DFT results

crystal & symmetry & case & expt. & functional & remark & result \\
\hline
Ba4Sb2Sn2AsP & P-1, No. 2 & 2/2 SL & - & r2SCAN & doubtful: differences from other cells or methods may come from unequal k-meshes, smearings or other settings & avg. NN distance r_NN 2.883 Å; unit cell dimension a 7.764 Å; length of lattice vector b 9.379 Å; unit-cell edge length c 11.28 Å; mean nearest-neighbour distance of P 2.548 Å; mean nearest-neighbour distance of As 2.645 Å \\
Al2S2Te & I41md, No. 109 & - & - & HSE06 & doubtful: two programs disagree under PBEsol & avg. NN distance r_NN 2.335 Å; unit-cell edge length c 10.19 Å \\
Mg2Cd4AlGa & C2/m, No. 12 & 2/2 SL & - & PBEsol & doubtful: differences from other cells or methods may come from unequal k-meshes, smearings or other settings & avg. NN distance r_NN 2.889 Å; unit cell dimension a 10.95 Å; length of lattice vector b 3.224 Å; unit-cell edge length c 18.19 Å; avg. distance from Ga to its 11 NNs 2.967 Å; avg. distance from Al to its 11 NNs 2.966 Å \\
Hg2Ge2SeS & Pmm2, No. 25 & 1/1 SL & - & PBEsol & - & avg. NN distance r_NN 2.678 Å; unit cell dimension a 3.605 Å; length of lattice vector b 5.415 Å; avg. distance from S to its 4 NNs 2.580 Å \\
Cd3S2Se & Cc & - & - & r2SCAN & doubtful: two programs disagree under PBEsol & avg. NN distance r_NN 2.565 Å; length of lattice vector b 12.66 Å \\
wurtzite GaAs & P63mc, No. 186 & - & a = 3.989, c = 6.564 Å (powder) & r2SCAN & - & avg. NN distance r_NN 2.451 Å; unit cell dimension a 3.994 Å; unit-cell edge length c 6.587 Å; avg. distance from Ga to its 4 NNs 2.454 Å \\